DFT results

According to SOGGA, Ba3Se2Te (P-3m1) has an elastic-constant Debye temperature TD of 199.0 K.

At the PBEsol level, LaLu3Te4F4 (Imm2) (remark: without LO-TO splitting) shows a highest phonon wavenumber at q = 0 (without LO–TO splitting) of 327 cm⁻¹.

At the HSE06 level, CaMg5P4 (P-3m1) (+2.4% biaxial strain in the (0001) plane) shows a calculated band-gap energy of 1.7 eV.

According to LDA, AlB2-type vanadium diboride (P6/mmm) has an average volume per atom of 8 Å³/atom. In experiments on it, the volume is 7.82 Å³/atom (diffraction).

At the LDA level, HgSbO2F (P21/m) (remark: doubtful: it includes the strain energy of another functional's geometry) shows a ΔHf of -1.4 eV atom⁻¹.

According to PBEsol+D3, AgBiF4 (I41/amd) (+2.4% biaxial strain in the (001) plane) has a calculated smallest valence-to-conduction band gap at the same k-point of 2.890 eV.

At the MGGAC level, NaLiCuPS4 (I-4) (+0.8% biaxial strain in the (001) plane) shows a calculated smallest valence-to-conduction band gap at the same k-point of 2.435 eV.

According to MACE-MPA-0 (machine-learned potential), BeMgCd2Se4 (P-42m) has a B0 of 49 GPa.

According to LDA, InGa3S4Te2 (Cm) has a CBM effective mass of 0.21 mₑ.

At the GW (G0W0 from HSE06) level, NaAgF2 (P21/m) (+1% uniaxial strain along [100]) shows a calculated band-gap energy of 4.0 eV.

At the MS-PBEl level, ZrPt2Ge3 (Pm) (remark: doubtful: it includes the strain energy of another functional's geometry) shows a ΔHf of -0.4 eV atom⁻¹.

According to r²SCAN+rVV10, Mo3Ni (Cmmm) has an average volume per atom of 14 Å³/atom.

According to r2SCAN, Co4Zn (I4/m) has a magnetic moment per atom of 1.4 μB/atom.

At the vdW-DF3-opt1 level, ordered Hg0.75Zn0.25Se (R3m) shows an average volume per atom of 28 Å³/atom.

At the r2SCAN level, AuCuZnAl (P4mm) shows a calculated density of 10.26 g/cm³, an average distance from each atom to its closest neighbor of 2.614 angstrom, an a of 3.162 angstrom, a c lattice constant of 5.712 angstrom and a mean bond length between the Au site and its 14 nearest neighbours of 2.860 angstrom.

According to M05, GaAl2BN4 (I-4) (at 4 GPa) has a calculated smallest valence-to-conduction band gap at the same k-point of 5.185 eV.

At the HSE06 level, VTaO4 (I41md) shows a largest local spin magnetic moment μ_spin of 1.655 μB.

At the HSE06 level, HfSeH2 (Pmn21) shows an average volume per atom of 12 Å³/atom.

According to r2SCAN, ordered Sc0.6Al0.4N (R-3m) (+3% biaxial strain in the (0001) plane) (remark: without LO-TO splitting) has a highest phonon wavenumber at q = 0 (without LO–TO splitting) of 714 cm⁻¹.

According to QSGW, 1T-hafnium disulfide (P-3m1) has a calculated smallest valence-to-conduction band gap at the same k-point of 3.161 eV.

At the optB88-vdW level, In3Al3As5Sb (Cm) shows a direction-averaged hole mass mh (harmonic mean) of 0.096 mₑ.

According to r²SCAN+SOC, ScTiAg (P4/nmm) has a calculated band-gap energy of 0.0 eV.

According to HSE06, V (Im-3m) (+1.5% uniaxial strain along [111]) has a calculated band-gap energy of 0.0 eV. In experiments on unstrained V (Im-3m), the band gap is 0 eV (a metal, no gap).

According to r2SCAN, BaMn2Sb2 (I4/mmm) (remark: not the ground state; doubtful: it relaxed to a cell whose proportions differ from the given one's by over 8%) has a magnetic moment per atom of 1.9 μB/atom.

According to LDA, Sn2ClF5 (I4mm) (remark: without LO-TO splitting) has a highest phonon wavenumber at q = 0 (without LO–TO splitting) of 527 cm⁻¹.

At the LDA level, alpha-BaHfP2O8 (-0.75% uniaxial strain along [001]) shows a calculated band-gap energy of 4.8 eV.

According to PBEsol, SnHfO3 (R3m) has a direction-averaged hole mass mh (harmonic mean) of 0.907 mₑ, a G_VRH of 54.10 GPa, a Young's modulus (Voigt–Reuss–Hill average) of 142.4 GPa, a Γ-point frequency of the computational cell's topmost phonon branch of 792.0 cm⁻¹, a Hill-averaged Poisson ratio of 0.316 and a longitudinal acoustic velocity (polycrystalline average) of 4.990 km s⁻¹.

According to r²SCAN+SOC, Co2FeGa (P4/mmm) has a magnetic moment per atom of 1.3 μB/atom. Experimentally, Co2FeGa (Fm-3m) has a saturation moment per atom of 1.292 μB.

At the GFN1-xTB (tight binding) level, ordered Si0.5Ge0.5 (P63mc) (remark: without LO-TO splitting) shows a highest phonon wavenumber at q = 0 (without LO–TO splitting) of 333 cm⁻¹. In experiments on Si0.5Ge0.5 (diamond-type random alloy, Fd-3m), the highest zone-centre phonon is 490 cm⁻¹ (film, 300 K, Raman scattering).

According to PBEsol, KRhO2 (P-3m1) has a static dielectric constant of 11.

At the HSE06 level, Rb2LiYF6 (Fm-3m) shows a calculated smallest valence-to-conduction band gap at the same k-point of 9.235 eV.

According to r²SCAN+rVV10, HfPt3S8 (P-3m1) has a CBM effective mass of 0.60 mₑ.